According to DFT-PBE, germanium telluride (F4̄3m) has a volume of 39 Å³ per atom. Experiment gives GeTe (Fm-3m) a volume of 27.16 Å³/atom (diffraction).
At the DFT-PBE level, NbVN₂ (P6̄m2) shows a volume of 10 Å³ per atom.
According to SevenNet-l3i5+D3(BJ) (machine-learned potential), Al₂PAs (R3m) (-1.5% uniaxial strain along [11-20]) has a volume of 21 Å³ per atom.
According to PBE+D3(BJ), Sn₄S₆SeTe (P3m1) has a volume of 23 Å³ per atom.